DFT results

Sc2Ge3Br12 (space group Pm, No. 6) | HSE06 | theoretical band gap: 3.19 eV
copper(I) tetrathiophosphate (space group P-43m, No. 215) | r2SCAN | formation energy: -0.33 eV/atom
Ti16Os16Ir16Ga15Ge (space group I-43m, No. 217) | r2SCAN | volume: 14.2 Å³/atom
Ba7Cu4HgIr4O24 (space group P2, No. 3) | r2SCAN+U | net magnetic moment: 0.00 μB/atom
Ti2C (space group I41/amd), (001) surface | r2SCAN | work function: 3.94 eV
lanthanum gold iodide LaAuI2 (space group C2/m, No. 12), (100)-oriented surface | r2SCAN+rVV10 | ionization energy: 5.68 eV
NiAs-type PtSn, spin-restricted | r2SCAN | volume: 20.3 Å³/atom; vs lab value: PtSn (P63/mmc): volume = 19.78 Å³/atom (diffraction)
intermetallic Rh4Pt2Be5 (space group I4mm, No. 107) | LDA | shear modulus: 122 GPa | Young's modulus: 316 GPa
Ag2HgSnTe3S (space group Cm), (010) surface | r2SCAN | adsorption energy of whole CH4 in r2SCAN: -0.12 eV
zinc aluminum sulfide (space group Fd-3m, No. 227) | r2SCAN | theoretical band gap: 2.90 eV; vs lab value: band gap = 3.5 eV (single crystal, 300 K, optical absorption edge)
K7LiPb8O12 (space group R3) | HSE06 | theoretical least direct gap: 2.64 eV
MoAs2Te2 (space group P3m1, No. 156) | DD-r2SCANH with spin-orbit coupling | excess of the least direct gap over the band gap by DD-r2SCANH: 0.30 eV
Nb3Mo2Ge3C (space group P6_3/mcm, No. 193), (21-30)-oriented surface | r2SCAN | work function: 4.57 eV
lutetium copper selenide LuCuSe2 (space group Pnma, No. 62) | a fit to the RPA's screening (on r2SCAN's bands) | inverse range of the screening: 1.28 Å⁻¹
Ca9Ir (space group P-3m1) | r2SCAN | density: 2.28 g/cm³ | energy above competing phases: 131 meV/atom | cohesive energy: 2.60 eV/atom | states at Fermi level: 0.65 per eV per atom
dinickel boride (space group Fm-3m, No. 225), (100)-oriented surface, spin-restricted | r2SCAN | surface energy: 2.55 J/m2